DFT results

Compound	Symmetry	Case	Method	Remark	Result	experimental value
AlIn2P3	P3m1, #156	+1.6% [0001] uniaxial strain, lateral dimensions fixed	GLLB-SC	-	calculated minimum vertical band gap 1.910 eV	-
wurtzite CuI	-	+3% uniaxial strain parallel to [0001]	DFT-PBE	-	calculated band gap 1.07 eV	unstrained CuI (sphalerite, F-43m): band gap = 2.95 eV (298 K, direct)
CoNiAl2	P4/mmm	-	DFT-r2SCAN	without LO-TO splitting	highest-frequency Γ mode without LO–TO splitting 395 cm⁻¹	-
MoCoAl10	R-3	-1.5% uniaxial strain along [1-100], other dimensions held	DFT (LDA)	-	mean NN distance 2.631 Å; min. Mo–1NN distance 2.688 Å; longest Mo bond length in the first coordination shell 2.791 Å	-
Ta2VN3	P-6	-	revPBE	doubtful	electronic DOS in a window of about ±0.2 eV centered on the Fermi energy 0.185 states/eV per atom	-
sinoite (N2OSi2)	-	(010) plane strained biaxially by +2.4%, remaining dimensions unchanged	mBJ	-	calculated minimum vertical band gap 6.248 eV	-
AlCu2InO4	P-3m1, #164	+1.6% (0001) biaxial strain	SevenNet-0+D3(BJ) (machine-learned potential)	-	total energy per atom referenced to zero strain 3.723 meV per atom; average in-plane stress (tensile positive) 3.079 GPa	-
Ge3NbSi3W2	I4mm, #107	+2% (100) biaxial strain	DFT-r2SCAN	doubtful	total energy per atom referenced to zero strain 12.10 meV per atom	-
N3Ta2W	P-62m, #189	-	DFT-PBE	without LO-TO splitting	highest-frequency Γ mode without LO–TO splitting 649 cm⁻¹	-
alpha-Ge3N4	-	-	DFT-PBEsol	-	a 8.224 Å; cell parameter along the c axis 5.947 Å; density ρ 5.223 g cm⁻³; mean NN distance 1.834 Å	a = 8.196, c = 5.93 Å (α), density = 5.25 g/cm³ (α)
cubic BaO3Zr	-	+2.4% [111] uniaxial strain, lateral dimensions fixed	PET-MAD-S 1.6 (machine-learned potential)	without LO-TO splitting	highest-frequency Γ mode without LO–TO splitting 466 cm⁻¹	unstrained BaO3Zr (cubic perovskite, Pm-3m): highest zone-centre phonon = 516 cm⁻¹ (single crystal, infrared reflectivity with Kramers-Kronig analysis)
AgCrSe2	R3m, #160	+1.5% (11-20) biaxial strain	DFT-PBE	-	a 3.782 Å; cell parameter along the c axis 21.39 Å; density ρ 6.062 g cm⁻³; mean NN distance 2.557 Å; min. Cr–1NN distance 2.533 Å; longest Cr bond length in the first coordination shell 2.604 Å	unstrained AgCrSe2 (layered R3m, ordered Ag): a = 3.684, c = 21.238 Å (powder, 300 K, hexagonal setting, X-ray diffraction)
Bi2O6TiZn	P4/mmm, #123	-	DFT (LDA)	-	formation energy per atom -2.02 eV/atom	-
Bi2Sb2Se3Te3	R3m, #160	-1% uniaxial strain parallel to [11-20]	PBE+D3(BJ)	-	volume per atom 29.7 Å3/atom	-
MoSi2-type Hf2Cu	I4/mmm	-	DFT-PBEsol	-	electronic DOS in a window of about ±0.2 eV centered on the Fermi energy 0.490 states/eV per atom; mean Fermi speed 4.006 10⁵ m/s	-
PbSi5C3Ge3	P3m1	-	GFN1-xTB (tight binding)	-	electronic DOS in a window of about ±0.4 eV centered on the Fermi energy 0.111 states/eV per atom	-
AlB3Sb4	P-6m2	-	r2SCAN+rVV10	-	electronic DOS in a window of about ±0.2 eV centered on the Fermi energy 0.285 states/eV per atom	-
CoNi4Si10	I4/m, #87	under 10 GPa	DFT (LDA)	-	electronic DOS in a window of about ±0.4 eV centered on the Fermi energy 0.200 states/eV per atom	-
AlGaNSb	P3m1, #156	-	PET-OMAD-S (machine-learned potential)	-	frequency of the lowest Γ-point optical mode (negative values denote imaginary frequencies) 38.75 cm⁻¹	-
MgZn2O3	Cmc21	-	DFT-PBE	doubtful	directional harmonic mean hole mass ⟨1/mh*⟩⁻¹ 0.761 mₑ	-
FePI	Pmn21	+1% uniaxial strain along [010]	DFT-PBE	-	calculated band gap 0.30 eV	-
C2MoNb	P4/mmm, #123	-	SCAN	-	electronic DOS in a window of about ±0.2 eV centered on the Fermi energy 0.456 states/eV per atom; mean Fermi speed 6.919 10⁵ m/s	-
ordered Mg0.5Zn0.5O	P3m1, #156	-	AM05	-	polycrystalline shear modulus in the Voigt-Reuss-Hill approximation 41.92 GPa; E_VRH 113.4 GPa; elastic stiffness constant C11 205.1 GPa; elastic stiffness constant C12 118.1 GPa; elastic stiffness constant C13 99.15 GPa	-
HfSi2Ta2V	Amm2, #38	under 6 GPa	rSCAN	-	electronic DOS in a window of about ±0.2 eV centered on the Fermi energy 0.648 states/eV per atom	-
Co3Fe2Pd3	P-4m2, #115	-	PET-OMat-S (machine-learned potential)	-	elastic stiffness constant C44 98.15 GPa; Poisson's ratio (Hill) 0.308	-
ordered AlP0.25As0.75	Pmm2, #25	-	r2SCAN+D3(BJ)	-	electron effective mass m* 0.30 mₑ	-
Cd2HgF6	P-3m1	-	DFT-PBEsol	-	elastic stiffness constant C33 128.6 GPa; elastic stiffness constant C44 36.62 GPa; Poisson's ratio (Hill) 0.388; longitudinal acoustic velocity (polycrystalline average) 4.351 km/s; shear sound speed (polycrystalline) 1.861 km/s; Debye temperature ΘD from the average sound velocity 263.2 K	-
hexagonal MoTe2	-	-	rev-vdW-DF2	-	a 3.534 Å; cell parameter along the c axis 14.06 Å; density ρ 7.667 g cm⁻³; mean NN distance 2.731 Å; min. Te–1NN distance 2.731 Å; longest Te bond length in the first coordination shell 2.731 Å	a = 3.52, c = 13.97 Å (hexagonal), density = 7.7 g/cm³
CN4Ti4W	P3m1, #156	-	DFT (LDA)	-	magnetization M 0.00 μB/atom	-
AgLaO2	R-3m, #166	-	DFT (LDA)	-	frequency of the lowest Γ-point optical mode (negative values denote imaginary frequencies) 87.22 cm⁻¹	-
Al3GaMg2O8	Cm, #8	-0.75% uniaxial strain parallel to [010]	PBE0@PBE	-	calculated minimum vertical band gap 5.864 eV	-
Mg3Sb2	P-3m1, #164	-1.6% uniaxial strain parallel to [0001]	DFT-PBEsol	-	frequency of the lowest Γ-point optical mode (negative values denote imaginary frequencies) 75.43 cm⁻¹	-